Simulation summary

We ran DFT-HSE06 on Na2TaBiO6 in R3 and found that its calculated smallest direct gap is 3.075 eV.

We ran TASK on ZrRhBi in F-43m (+2% biaxial strain in the (001) plane, other dimensions held) and found that its calculated smallest direct gap is 1.162 eV.

We ran DFT-PBEsol on cinnabar HgTe and found that its calculated smallest direct gap is 0.551 eV. When HgTe (F-43m) is measured, the band gap is 0.0 eV (300 K).

We ran PBE0 on AlBAs2 in R3m (at 15 GPa) and found that its calculated smallest direct gap is 2.389 eV.

When Al2Se2Te in Immm is calculated with DFT-HSE06, the calculated smallest direct gap is 0.932 eV, the shear modulus (Hill average) is 36.38 GPa, the Young's modulus (Hill average) is 89.30 GPa, the Poisson's ratio (Hill average) is 0.227, the longitudinal speed of sound in a polycrystal is 4.664 km/s and the transverse speed of sound in a polycrystal is 2.770 km/s.

When GaInCdSe2Te2 in C2 (at 4 GPa) is calculated with HISS, the calculated smallest direct gap is 2.232 eV.

We ran DFT-HSE06 on InCuSiS4 in I-4 (+1% biaxial strain in the (001) plane) and found that its calculated smallest direct gap is 2.808 eV.

We ran HSE03 on Ag2GeS3 in Cc and found that its calculated smallest direct gap is 1.403 eV. Experimentally, Ag2GeS3 (Cmc21) has a smallest direct gap of 2.13 eV (powder, UV-vis diffuse reflectance).

When In3AlP3Sb in Cm is calculated with DFT-HSE06, the calculated smallest direct gap is 0.750 eV.

We ran DFT-HSE06 on GaNaH4 in F-43m and found that its calculated smallest direct gap is 5.788 eV and its hole mass (harmonic mean over directions) is 0.828 m_e.

We ran DFT-HSE06 on ZnTe in P6_422 and found that its calculated smallest direct gap is 1.339 eV. When ZnTe (F-43m) is measured, the band gap is 2.28 eV (298 K).

When Pb4SSe2Te in P2/m (+1.6% biaxial strain in the (001) plane, other dimensions held) is calculated with DFT-HSE06, the calculated smallest direct gap is 0.751 eV.

When ZnSiN2 in P3m1 (-0.75% uniaxial strain along [11-20]) is calculated with DFT-r2SCAN, the calculated smallest direct gap is 1.171 eV.

When AgGaSnSe4 in I-4 is calculated with DFT-HSE06, the calculated smallest direct gap is 1.856 eV.

When SnSiO4 in Cmmm (+3% shear strain between [001] and [010]) is calculated with DFT-HSE06, the calculated smallest direct gap is 4.097 eV.

When PbRhAgS4 in Imma is calculated with GW (G0W0@r2SCAN), the calculated smallest direct gap is 0.600 eV.